First-principles data

GGA-PBEsol gives 3R beta-CuCNS [R3m, #160] a theoretical smallest direct gap of 2.419 eV. As measured, CuCNS (rhombohedral beta-CuCNS, R3m) has a smallest direct gap of 3.84 eV (film, UV-vis absorption).
r2SCAN+rVV10 gives 1T-HfSe2 [P-3m1, #164] (+1% uniaxial strain parallel to [0001]) a theoretical smallest direct gap of 1.780 eV. Measurements on unstrained HfSe2 (1T, P-3m1) find a smallest direct gap of 2.02 eV (reflectivity).
HSE predicts that CuGaSiO4 [Imma] (on the lattice of CuInSiO4) has a theoretical smallest direct gap of 1.024 eV.
HSE predicts that orthorhombic InS [Pnnm, #58] (ε_biax = -4.5% in the (010) plane, all other strains zero) (remark: doubtful: the result may owe much to the strain of another method's geometry) has a theoretical smallest direct gap of 2.421 eV. When unstrained InS (Pnnm) is measured, the smallest direct gap is 2.44 eV (single crystal, 300 K, optical measurements).
CAM-B3LYP gives Mg2PdO4 [Cmmm] a theoretical smallest direct gap of 6.579 eV.
r2SCAN0 predicts that orthorhombic Sr2Y2NaAgSe6 [Amm2, #38] has a theoretical smallest direct gap of 3.490 eV.
GGA-PBEsol predicts that Mg2CdZnO4 [R-3m] (+2% uniaxial strain along [0001]) has a theoretical smallest direct gap of 1.658 eV.
vdW-DF-cx gives ScGaN2 [Pmc21] a theoretical smallest direct gap of 2.585 eV.
TASK predicts that trigonal Ba3SrTaNbO9 [P3m1, #156] has a theoretical smallest direct gap of 4.342 eV.
M05-2X gives 9R perovskite BaSiO3 (-1.5% uniaxial strain parallel to [1-100]) a theoretical smallest direct gap of 9.486 eV.
HSE predicts that tetragonal Ag2AuTlTiTe4 [P-42m, #111] has a theoretical smallest direct gap of 2.037 eV.
DFT-LDA gives tetragonal ordered In0.25Ga0.5Al0.25P [P-42m, #111] ((001) plane strained biaxially by +1%) a theoretical smallest direct gap of 1.115 eV.
HSE predicts that tetragonal SnCd4Se5 [I-4, #82] ((001) plane strained biaxially by +1%) has a theoretical smallest direct gap of 2.115 eV.
HSE gives cubic TiIrCdAl [F-43m, #216] a theoretical smallest direct gap of 1.444 eV.
HSE06+D3 predicts that monoclinic ordered GaBr2I0.5Cl0.5 [Cm, #8] has a theoretical smallest direct gap of 3.411 eV.
HSE gives triclinic ordered Si0.5Ge0.5O2 [P1, #1] (6 GPa) a theoretical smallest direct gap of 6.644 eV.